Computed values

Within PBE+D3, tetragonal ordered Mg₀.₅Hg₀.₅Cl₂ (space group P-4m2) is found to have a formation energy from the elements of -1.32 eV/atom.

Within r2SCAN+rVV10, orthorhombic silver metasilicate (Ag₂SiO₃) (space group Cmcm) (remark: doubtful: it relaxed to a cell whose proportions differ from the given one's by over 8%) is found to have a hole effective mass m_h* harmonically averaged over directions of 1.211 m_e, a Hill shear modulus of 33.81 GPa and a Hill-averaged Young's modulus of 89.93 GPa.

tetragonal scandium niobate (ScNbO₄) (space group P-4m2) was studied in r2SCAN, where its computed smallest direct gap equals 2.586 eV. Experiment gives ScNbO4 (P2/c) an optical gap of 4.8 eV (from a fit with excitons, not a Tauc plot, at room temperature, by diffuse reflectance, on a powder).

Heusler Rh₂MnSn was studied in WC, where its D(E) averaged from about 0.2 eV below to about 0.2 eV above E_F equals 0.481 states/eV per atom, its mean magnitude of the group velocity on the Fermi surface equals 4.220 10⁵ m/s, its spin polarization near the Fermi level equals 11.07 % and its maximum site-projected spin moment equals 3.901 Bohr magnetons.

Within AM05, Co3Pt2Cu3 (space group P4mm) (-3% biaxial strain in the (001) plane) is found to have a D(E) averaged from about 0.2 eV below to about 0.2 eV above E_F of 0.867 states/eV per atom, a spin polarization near the Fermi level of -52.23 % and a maximum site-projected spin moment of 1.778 Bohr magnetons.

Within PBEsol, GaPO4 (space group I-4) is found to have a computed smallest direct gap of 5.069 eV. In the lab, GaPO4 (P3121) shows a band gap of 7.1 eV.

Sb2Sr2CaCu2O8 (space group I4/mmm) was studied in PBE+D3(BJ) (remark: doubtful), where its D(E) averaged from about 0.4 eV below to about 0.4 eV above E_F equals 0.160 states/eV per atom.

Within AM05, rhombohedral ordered Cd₀.₅Zn₀.₅O (space group R3m) (remark: doubtful: so small a gap may close between the k-points) is found to have a computed band gap of 0.03 eV.

cubic CoPt (space group Pm-3m) was studied in RPBE (remark: without LO-TO splitting), where its maximum zone-center phonon frequency (no LO-TO splitting) equals 189 cm^-1.

Within PBE, tetragonal hafnium oxide is found to have a static dielectric constant κ of 136.6. Experimentally, HfO2 (phase not stated) has a static permittivity of 24.

tetragonal Pb₂TiNbO₆ (space group P4/mmm) (uniaxial strain ∥ [110]: -4.5%) was studied in PBEsol, where its lattice constant a equals 3.946 Å, its length of lattice vector c equals 8.023 Å, its volumetric mass density equals 8.677 g/cc, its mean nearest-neighbour (NN) spacing equals 2.120 Å, its minimum first-shell distance around Pb equals 2.694 Å and its d_max from Pb to its first coordination shell equals 2.924 Å.

monoclinic Sr₂V₄O₉F₂ (space group C2/m) was studied in PBE+U, where its formation energy from the elements equals -2.91 eV/atom.

CdNi3O4 (space group C2/m) (+2.25% shear strain between [100] and [001]) was studied in PBEsol, where its net magnetization equals 0.00 Bohr magnetons per atom.

orthorhombic Sr₃Ni₈Pb₃ (space group Pnnm) was studied in PBE, where its atomic volume equals 19.9 A^3/atom.

Within PBE0@PBE, paraelectric lithium niobate (space group R-3c) is found to have a computed band gap of 5.21 eV. In the lab, LiNbO3 (ferroelectric, R3c) shows an optical gap of 3.78 eV (direct, optical absorption).

Within PBE+D3, trigonal Cu₂AlGaO₄ (space group P-31m) (remark: doubtful) is found to have a hole effective mass m_h* harmonically averaged over directions of 4.088 m_e.

SnSiO4 (space group Pmn21) (+0.5% biaxial strain in the (001) plane) was studied in HSE06@PBE, where its computed smallest direct gap equals 3.471 eV.

hexagonal cesium calcium bromide (CsCaBr₃) (space group P6₃/mmc) was studied in r2SCAN (remark: without LO-TO splitting), where its maximum zone-center phonon frequency (no LO-TO splitting) equals 282 cm^-1.

α′-CoFe was studied in PBE, where its D(E) averaged from about 0.2 eV below to about 0.2 eV above E_F equals 0.683 states/eV per atom, its mean magnitude of the group velocity on the Fermi surface equals 4.018 10⁵ m/s, its spin polarization near the Fermi level equals -54.87 % and its maximum site-projected spin moment equals 2.800 Bohr magnetons. Experimentally, it has an ordered moment of 2.9 μB (for Fe, ordered alloy, neutron diffraction and magnetometer).

trigonal W₂Mo₂S₇Se (space group P3m1) (biaxially strained by -2% in the (0001) plane) was studied in HSE06@PBE, where its computed band gap equals 1.21 eV.

monoclinic Al₄AsPSb₂ (space group Pm) (under an applied pressure of 3 GPa) was studied in PBE (remark: without LO-TO splitting), where its maximum zone-center phonon frequency (no LO-TO splitting) equals 417 cm^-1.

Within MACE-MPA-0 (machine-learned potential), tetragonal ordered TiGa₀.₅Al₀.₅ (space group P4/mmm) (biaxially strained by +2.25% in the (001) plane) is found to have an atomic volume of 16.2 A^3/atom.

monoclinic Hf₄AuCuAl₆ (space group C2/m) (biaxially strained by +1% in the (001) plane) was studied in PBEsol, where its lattice constant a equals 8.975 Å, its lattice parameter b equals 5.306 Å, its length of lattice vector c equals 9.061 Å, its volumetric mass density equals 9.332 g/cc, its mean nearest-neighbour (NN) spacing equals 2.717 Å and its minimum first-shell distance around Al equals 2.505 Å.

Within PBE, hexagonal Ti₄ZnPbC₂ (space group P-6m2) (uniaxial strain ∥ [11-20]: -3%) is found to have an elastic strain energy of 10.95 meV per atom and a uniaxial stress (tension positive) of -7.902 GPa.

rhombohedral ordered SnSe₀.₂Te₀.₈ (space group R-3m) (biaxially strained by +1% in the (0001) plane) was studied in PBE, where its computed band gap equals 0.00 eV.

Within PET-MAD-S 1.6 (machine-learned potential), TiMoN2 (space group P-6m2) (remark: without LO-TO splitting) is found to have a maximum zone-center phonon frequency (no LO-TO splitting) of 556 cm^-1.

MgO (space group Pm-3n) (-3% biaxial strain in the (001) plane) was studied in PBEsol, where its computed band gap equals 2.66 eV. When unstrained MgO (Fm-3m) is measured, the band gap is 7.8 eV.

Within PBEsol, monoclinic Pt₂Bi₃P (space group P2₁) is found to have an atomic volume of 22.7 A^3/atom.

antifluorite rubidium sulfide (under an applied pressure of 2 GPa) was studied in PBEsol, where its atomic volume equals 34.4 A^3/atom. Experimentally, Rb2S (Fm-3m) at ambient pressure has a volume of 37.31 Å³/atom (diffraction).

Within PBE+D3(BJ), trigonal Cd₆S₅Se (space group P3m1) is found to have a hole effective mass m_h* harmonically averaged over directions of 0.354 m_e.

Within GFN1-xTB (tight binding), orthorhombic ordered W₀.₂₅Mo₀.₇₅S₂ (space group Pmm2) (remark: doubtful: it relaxed to a cell whose proportions differ from the given one's by over 8%) is found to have a CBM effective mass of 0.83 m_e.

Within TPSS, tetragonal Ca₂TiPbO₆ (space group P4/mmm) is found to have an atomic volume of 13.5 A^3/atom.